Computed values

DFT-PBEsol run on L12 Fe3Pt (Pm-3m), +2% biaxial strain in the (001) plane, other dimensions held finished: magnetic moment = 2.14 μB per atom; vs observed: unstrained Fe0.75Pt0.25 (Pm-3m): saturation moment per atom 2.15 μB
DFT-PBE run on LaMnFeGe₂ (I-4m2) (remark: doubtful) finished: magnetic moment = 0.48 μB per atom
DFT (LDA) run on ordered FeGe₀.₅Si₀.₅ (P-6m2) finished: magnetic moment = 0.52 μB per atom; vs observed: FeGe0.5Si0.5 (alloy, cubic FeSi type, P213): saturation moment per atom 0.1 μB (polycrystal, 5 K, spontaneous moment, SQUID magnetometry)
DFT-PBE run on W2Fe4ZnSn (R-3m), spins alternating (10-10) planes finished: magnetic moment = 0.00 μB per atom
PBE+U run on LaV₄Ag₃O₁₂ (C2/m) finished: magnetic moment = 0.01 μB per atom
BLYP run on Ti₂CoCu (P4/mmm), [100]–[001] shear strain: +6.75% (remark: doubtful) finished: magnetic moment = 0.00 μB per atom
DFT-PBEsol run on VSn₃S₈ (P2/m), -0.8% axial strain in the [010] direction finished: magnetic moment = 0.06 μB per atom
PBE+U run on SrZrV₂O₈ (C2/m) finished: magnetic moment = 0.00 μB per atom
DFT (r2SCAN) run on ilmenite NiTiO3 (R-3) finished: magnetic moment = 0.40 μB per atom; vs observed: saturation moment per atom 0.446 μB (in a saturating field, 1.5 K, pulsed-field magnetisation)
DFT-PBE run on LaCrGe₂ (Cmcm) finished: magnetic moment = 0.85 μB per atom
PBE+U run on MnZnO₂ (Pmc2₁) finished: magnetic moment = 1.25 μB per atom
DFT-PBEsol run on Cr₂WMoN₄ (Pmm2), under biaxial strain of -1.5% in the (001) plane finished: magnetic moment = 0.16 μB per atom